compound & symmetry & case & method & remark & result & expt. \\
\hline
AlNbO4 & P2/c & - & GGA-PBEsol & without LO-TO splitting & highest phonon wavenumber at q = 0 (without LO–TO splitting) 831 cm-1 & - \\
AlGaInSb$_3$ & No. 156 & - & PET-OMat-S (machine-learned potential) & - & E$_f$ -0.12 eV per atom & - \\
Ga$_3$InN$_3$As & No. 8 & - & BEEF-vdW & - & electronic density of states near the Fermi level (within about 0.2 eV) 0.070 states/eV per atom & - \\
SrSnF6 & R-3m & - & mTASK & - & calculated minimum direct band gap 8.017 eV & - \\
GaPt$_2$La & No. 166 & - & r²SCAN & - & e-ph resistivity at 300 K (I ∥ ab) 17.19 μΩ-cm; phonon resistivity ρ$_{ph}$ parallel to c at T = 300 K 40.16 μΩ-cm; λ$_e$-ph 0.574; mean free path l$_e$ of conduction electrons at 300 K 6.057 nm & - \\
SrTa$_2$O$_6$ (strontium metatantalate) & No. 12 & - & r²SCAN-L & - & volume 14.8 A^3/atom & SrTa2O6 (Pnma): volume = 13.12 Å³/atom (diffraction) \\
ordered MnIn$_{0.5}$Al$_{0.5}$ & No. 123 & - & r²SCAN & - & net magnetization 1.72 Bohr magnetons per atom & - \\
AlIn$_2$Cu$_3$O$_6$ & No. 12 & - & r²SCAN & without LO-TO splitting & highest phonon wavenumber at q = 0 (without LO–TO splitting) 707 cm-1 & - \\
AlZnCa$_2$ & No. 63 & - & GGA-PBEsol & - & volume 24.2 A^3/atom & - \\
AgAlS$_2$ (silver aluminum sulfide) & No. 115 & P = 1 GPa & PET-OMat-S (machine-learned potential) & - & volume 21.3 A^3/atom & AgAlS2 (P3m1) at ambient pressure: volume = 18.14 Å³/atom (diffraction) \\
Ta$_2$O$_5$ (tantalum pentoxide) & No. 65 & P = 1.5 GPa & PET-OMAD-S (machine-learned potential) & without LO-TO splitting & highest phonon wavenumber at q = 0 (without LO–TO splitting) 840 cm-1 & - \\
Bi$_2$Mn$_2$Ba & No. 139 & - & r²SCAN & without LO-TO splitting & highest phonon wavenumber at q = 0 (without LO–TO splitting) 184 cm-1 & - \\
CaHfO3 & Cmcm & - & G0W0+BSE & - & binding energy E$_b$ of the lowest-energy direct exciton 0.454 eV; refractive index at 589 nm including excitonic effects 2.069 & - \\
AlCdCrF$_6$ & No. 149 & - & GGA-PBEsol & doubtful: it relaxed to a cell whose proportions differ from the given one's by over 8% & calculated band gap 0.69 eV & - \\
Ag$_2$Au$_2$Ca$_2$Si$_3$Ge & No. 5 & - & DFT-LDA & - & calculated band gap 0.00 eV & - \\
ordered In$_{0.875}$Al$_{0.125}$Sb & No. 216 & - & GGA-PBEsol & without LO-TO splitting & highest phonon wavenumber at q = 0 (without LO–TO splitting) 281 cm-1 & - \\
GaNaSSe & No. 24 & - & OFR2 & - & E$_f$ -0.98 eV per atom & - \\
Co$_3$WTi$_4$ & No. 123 & - & GGA-PBEsol & - & E$_f$ -0.30 eV per atom & - \\
InAg$_2$Cu & No. 139 & - & r²SCAN & - & volume 16.9 A^3/atom & - \\
InAlNa$_2$H$_8$ & No. 38 & - & r²SCAN & - & volume 14.1 A^3/atom & - \\
Na$_2$SeO$_4$ (sodium selenate) & No. 121 & - & GGA-PBEsol & - & volume 17.7 A^3/atom & Na2SeO4 (Fddd): volume = 13.94 Å³/atom (diffraction) \\
Co2AlGe2 & P-3m1 & - & DFT-LDA & - & E$_f$ -0.38 eV per atom & - \\
IrB & P63/mmc & - & r²SCAN & - & volume 10.4 A^3/atom & - \\
Ca4Te3O & Pm-3m & - & WC & doubtful: it includes the strain energy of another functional's geometry & alloy formation enthalpy from the Fm$\bar{3}$m parent compounds CaO and CaTe 428.6 meV atom⁻¹ & - \\
MoMn$_3$ & No. 71 & - & r²SCAN & doubtful & net magnetization 2.05 Bohr magnetons per atom & - \\
PtKO$_6$I & No. 149 & - & DFT-LDA & - & volume 14.9 A^3/atom & - \\
SeO$_2$ (selenium dioxide) & No. 135 & (001) plane strained biaxially by -3%, remaining dimensions unchanged & HSE06+D3(BJ) & - & softest optical mode frequency at q = 0 (negative if unstable) 45.69 cm-1 & - \\
Ta6MoRh & Cmmm & - & HISS & - & volume 16.9 A^3/atom & - \\
PtK$_2$S$_2$ & No. 36 & - & PET-OMat-S (machine-learned potential) & without LO-TO splitting & highest phonon wavenumber at q = 0 (without LO–TO splitting) 340 cm-1 & - \\
AlVO$_3$ & No. 148 & - & HSE & - & highest spin magnetic moment among all atomic sites 1.647 Bohr magnetons & - \\
RaLi$_2$GeSe$_4$ & No. 121 & (001)-plane biaxial strain: +0.8% & HSE & - & softest optical mode frequency at q = 0 (negative if unstable) 55.94 cm-1 & - \\
CdSnPb$_2$Se$_4$ & No. 6 & - & GGA-PBEsol & - & electron effective mass 0.41 m0 & - \\